Computed values

Task: estimate the DFT-r2SCAN result for Ir4LuTh (No. 216).
Answer: K0 221 GPa

Q: What does DFT-r2SCAN give for Cu2Sm2Tl (No. 127)?
A: The K0 is 71 GPa.

Task: estimate the DFT-r2SCAN result for Ir2Ni (No. 71).
Answer: K0 330 GPa

Task: estimate the DFT-r2SCAN result for AgAsGeS (No. 160).
Answer: K0 62 GPa

Q: What does DFT-r2SCAN give for CsCl-type IrTm?
A: The K0 is 157 GPa.

Task: estimate the DFT-r2SCAN result for orthorhombic Fe3B (Pnma).
Answer: K0 210 GPa

Task: estimate the r²SCAN+rVV10 result for Cu2HgSiTe4 (No. 82).
Answer: K0 56 GPa

Q: What does r²SCAN+rVV10 give for Hg3In3Zr2 (No. 47)?
A: The K0 is 99 GPa.

Q: What does r²SCAN+rVV10 give for CaScBi (P4/nmm)?
A: The K0 is 47 GPa.

Q: What does DFT-r2SCAN give for CGa2NaRu2 (No. 123)?
A: The K0 is 133 GPa.

Task: estimate the r²SCAN+rVV10 result for RbCN3H4 (No. 62).
Answer: K0 28 GPa

Q: What does DFT-r2SCAN give for C2Ce2Pb (No. 15)?
A: The K0 is 50 GPa.

Task: estimate the r²SCAN+rVV10 result for MnAsS3 (C2/m).
Answer: K0 32 GPa

Task: estimate the DFT-r2SCAN result for CaV2O6 (Pbcn).
Answer: K0 111 GPa
Measurements on CaV2O6 (C2/m) find a bulk modulus of 49.1 GPa (powder, high-pressure synchrotron X-ray diffraction).

Task: estimate the DFT-r2SCAN result for Pr3Sn (Pm-3m).
Answer: K0 47 GPa

Q: What does r²SCAN+rVV10 give for AgIn3Sb2Te2 (P-4m2)?
A: The K0 is 45 GPa.

Q: What does DFT-r2SCAN give for Ag3Cu3P2S8 (No. 1)?
A: The K0 is 71 GPa.

Q: What does DFT-r2SCAN give for Y2CoGe4 (Amm2)?
A: The K0 is 92 GPa.

Q: What does DFT-r2SCAN give for YTaB4 (P6/mmm)?
A: The K0 is 233 GPa.

Q: What does r²SCAN+rVV10 give for La2(CN2)3 (C2/m)?
A: The K0 is 92 GPa.

Task: estimate the r²SCAN+rVV10 result for C5N4 (No. 161).
Answer: K0 11 GPa
As measured, it has a bulk modulus of 4.4 GPa (equation of state under compression).

Task: estimate the r²SCAN+rVV10 result for In4Rb (No. 139).
Answer: K0 34 GPa

Q: What does r²SCAN+rVV10 give for Cd12SSe15Zn4 (No. 160)?
A: The K0 is 58 GPa.

Task: estimate the DFT-r2SCAN result for EuInLi4 (No. 216).
Answer: K0 23 GPa

Task: estimate the r²SCAN+rVV10 result for Ga3N5Sr3 (No. 2).
Answer: K0 106 GPa

Task: estimate the r²SCAN+rVV10 result for strontium phosphide (No. 12).
Answer: K0 37 GPa

Q: What does DFT-r2SCAN give for Ag2Au2In (No. 15)?
A: The K0 is 109 GPa.

Q: What does DFT-r2SCAN give for Ga2MgRu (No. 63)?
A: The K0 is 98 GPa.

Q: What does DFT-r2SCAN give for lanthanum oxytelluride (No. 139)?
A: The K0 is 72 GPa.

Task: estimate the DFT-r2SCAN result for Fe3Ni4 (No. 139).
Answer: K0 195 GPa

Task: estimate the r²SCAN+rVV10 result for calcium metaantimonate (No. 136).
Answer: K0 177 GPa

Task: estimate the r²SCAN+rVV10 result for Hg2Te3Zn (No. 44).
Answer: K0 46 GPa